r²SCAN run on rhombohedral CsNbCl6 (space group R-3, no. 148), at 2 GPa (remark: doubtful: two programs disagree under PBEsol) finished: cell volume per atom = 26.6 A^3/atom
r²SCAN run on AlPS4 (space group I-4) finished: cell volume per atom = 22.7 A^3/atom; vs lab value: AlPS4 (P222): volume 23.99 Å³/atom (diffraction)
LDA run on SnGeS2 (space group Pm) finished: cell volume per atom = 21.4 A^3/atom
r2SCAN+SOC run on TiNb5In2 (space group I4/mmm) finished: cell volume per atom = 18.6 A^3/atom
LDA run on Ti3VCN (space group Imm2) finished: cell volume per atom = 12.0 A^3/atom
optPBE-vdW run on cubic TaW (space group Fd-3m, no. 227) finished: cell volume per atom = 17.1 A^3/atom
r²SCAN run on hexagonal Si2CGe (space group P6_3mc, no. 186) finished: cell volume per atom = 15.2 A^3/atom
LDA run on tetragonal Ba2PdAgC (space group P4/mmm, no. 123) finished: cell volume per atom = 25.3 A^3/atom